Computed values

[PET-OMat-S (machine-learned potential)] HfPt₆Si₄ [P6̄m2, #187] (remark: without LO-TO splitting): highest phonon wavenumber at q = 0 (without LO–TO splitting) = 435 cm⁻¹
[r²SCAN] rock-salt CaO [Fm-3m], +1.6% biaxial strain in the (111) plane (remark: without LO-TO splitting): highest phonon wavenumber at q = 0 (without LO–TO splitting) = 268 cm⁻¹ [observed: unstrained CaO (Fm-3m): highest zone-centre phonon = 311 cm⁻¹]
[GGA-PBEsol] Cd₇MgSSe₇ [P3m1, #156], -1% biaxial strain in the (0001) plane (remark: without LO-TO splitting): highest phonon wavenumber at q = 0 (without LO–TO splitting) = 304 cm⁻¹
[r²SCAN] Fe₂InNb [Fm3̄m, #225], -1% biaxial strain in the (110) plane (remark: without LO-TO splitting): highest phonon wavenumber at q = 0 (without LO–TO splitting) = 273 cm⁻¹
[MACE-MPA-0 (machine-learned potential)] Ga₂In₂S₅Se [C2, #5], -3% uniaxial strain along [100] (remark: without LO-TO splitting): highest phonon wavenumber at q = 0 (without LO–TO splitting) = 325 cm⁻¹
[HSE] ZnY2GeO6 [R-3] (remark: without LO-TO splitting): highest phonon wavenumber at q = 0 (without LO–TO splitting) = 726 cm⁻¹
[HSE] Ge₄Si₃Sn [P3m1, #156], at 1.5 GPa (remark: without LO-TO splitting): highest phonon wavenumber at q = 0 (without LO–TO splitting) = 476 cm⁻¹
[GAM] IrRh₃ [Pm3̄m, #221], -1.5% uniaxial strain along [001] (remark: without LO-TO splitting): highest phonon wavenumber at q = 0 (without LO–TO splitting) = 246 cm⁻¹
[optPBE-vdW] COSe [R3m, #160], on the lattice of COS (remark: without LO-TO splitting): highest phonon wavenumber at q = 0 (without LO–TO splitting) = 1938 cm⁻¹
[r²SCAN] Nb₆TiZr₂ [Fmmm, #69], at 3 GPa (remark: without LO-TO splitting): highest phonon wavenumber at q = 0 (without LO–TO splitting) = 192 cm⁻¹
[GGA-PBEsol] SnSi3 [P3m1], -1% uniaxial strain along [0001] (remark: without LO-TO splitting): highest phonon wavenumber at q = 0 (without LO–TO splitting) = 464 cm⁻¹
[HSE] ScGaO3 [P63/mmc] (remark: without LO-TO splitting): highest phonon wavenumber at q = 0 (without LO–TO splitting) = 696 cm⁻¹
[r²SCAN] CuKMgS₂ [P2/c, #13], at 1.5 GPa (remark: without LO-TO splitting): highest phonon wavenumber at q = 0 (without LO–TO splitting) = 422 cm⁻¹
[GGA-PBEsol] OSc₆ [P3̄1m, #162], at 0.5 GPa (remark: without LO-TO splitting): highest phonon wavenumber at q = 0 (without LO–TO splitting) = 380 cm⁻¹
[PET-OMat-S (machine-learned potential)] Cd₂MgSTe₂ [C2, #5] (remark: doubtful; without LO-TO splitting): highest phonon wavenumber at q = 0 (without LO–TO splitting) = 278 cm⁻¹
[r²SCAN] MoO₆Ra₂Y [Fm3̄m, #225] (remark: without LO-TO splitting): highest phonon wavenumber at q = 0 (without LO–TO splitting) = 750 cm⁻¹